Computed values

Q: What does GFN1-xTB (tight binding) give for NbWS4 (P-6m2) (+1.12% shear strain between [1-100] and [11-20])?
A: The density of electronic states g(E) within roughly 0.2 eV on either side of the Fermi level is 0.740 states/eV per atom, the E(ε) − E(0) is 0.362 meV/atom and the shear stress is 0.630 GPa.

Q: What does PBE give for an ultrathin sheet of WMoTe₄ (tungsten molybdenum telluride)?
A: The VBM depth below vacuum is 4.68 eV.

Q: What does PBE+U give for Pb₃Fe₂CrO₈ (lead iron chromium oxide) (P2₁)?
A: The E_form is -1.61 eV/atom.

Q: What does PET-OMat-S (machine-learned potential) give for HfZrMo₂N₄ (hafnium zirconium molybdenum nitride) (C2)?
A: The E_form is -1.00 eV/atom.

Q: What does PBE+D3(BJ) give for AlB₇N₈ (Imm2)?
A: The cell volume per atom is 9.7 Å3/atom.

Q: What does PBE give for LiNbO3-type LiO₃Ta (+1.6% [0001] uniaxial strain)?
A: The calculated electronic band gap is 3.68 eV.
Experiment gives unstrained LiO3Ta (R3c) a band gap of 4.7 eV.

Q: What does r2SCAN give for MgZnSn4O10 (Amm2) (-1% biaxial strain in the (001) plane)?
A: The d_max from Zn to its first coordination shell is 2.307 Å and the out-of-plane strain normal to (001) is 0.768 %.

Q: What does PBE give for a sheet of WZrS4 (-0.5% uniaxial strain in its plane, at right angles to a shortest lattice vector)?
A: The workfunction is 6.05 eV.

Task: estimate the rVV10 result for GeNiSe₂ (P4mm) (keeping the PbGeSe₂ lattice).
Answer: calculated electronic band gap 0.00 eV

Task: estimate the PBEsol result for tetragonal Si₂Sr (-1.2% [001] uniaxial strain).
Answer: density of electronic states g(E) within roughly 0.2 eV on either side of the Fermi level 0.287 states/eV per atom, E(ε) − E(0) 1.401 meV/atom and applied uniaxial stress (σ > 0 for tension) -1.722 GPa

Q: What does LDA give for an ultrathin sheet of BiSb₃Te₆?
A: The calculated lowest direct band-gap energy E_dir is 0.902 eV.

Task: estimate the PBE result for Co₂CuAl₃ intermetallic (C2/m) (-3.6% biaxial (001) strain at constant perpendicular cell length).
Answer: magnetization M 0.15 μB/atom

Task: estimate the r2SCAN result for Pb₂CuHgO₄ (lead copper mercury oxide) (P4/mmm) (remark: doubtful: it includes the strain energy of another functional's geometry).
Answer: E_form -0.82 eV/atom

Task: estimate the rigid-ion Morse (force field) result for SrTiO3 (Imma) (-0.8% biaxial strain in the (001) plane) (remark: doubtful).
Answer: E(ε) − E(0) 1.734 meV/atom and avg. in-plane stress (+ = tension) -2.916 GPa

Q: What does HSE06@PBE give for Ag₆Cl₂STe (C2)?
A: The calculated lowest direct band-gap energy E_dir is 1.407 eV.

Q: What does revTPSS give for AgAuCuSn (P3m1) (remark: doubtful: it includes the strain energy of another functional's geometry)?
A: The E_form is 0.10 eV/atom.

Q: What does PBE+U give for SrCdNi₄O₈ (strontium cadmium nickel oxide) (Imm2)?
A: The cell volume per atom is 13.3 Å3/atom.

Task: estimate the MACE-MPA-0 (machine-learned potential) result for Nb₄WSi (niobium tungsten silicide) (P4/mcc).
Answer: cell volume per atom 17.4 Å3/atom

Q: What does PBE give for TaNb2VN4 (R3m) (at 1.5 GPa)?
A: The volume change is -0.504 %.

Q: What does PBEsol give for anatase-type ZrO2 (I41/amd)?
A: The cell volume per atom is 14.1 Å3/atom.
Experimentally, ZrO2 (P21/c) has a volume of 11.72 Å³/atom (diffraction).

Q: What does PBEsol give for PdAuSn₈ intermetallic (C222) (-2.25% biaxial (001) strain at constant perpendicular cell length)?
A: The density of electronic states g(E) within roughly 0.2 eV on either side of the Fermi level is 0.349 states/eV per atom and the avg. in-plane stress (+ = tension) is -4.209 GPa.

Task: estimate the PBEsol0 result for AsBrCd₂ (P3m1).
Answer: calculated electronic band gap 0.61 eV

Task: estimate the SCAN result for CuSbPBr (P3m1) (on the lattice of CuSbPI).
Answer: calculated electronic band gap 0.33 eV

Q: What does PBEsol give for MgSTe₅Zn₅ (P3m1)?
A: The lowest zone-center optical phonon frequency (negative if imaginary) is 22.55 cm-1.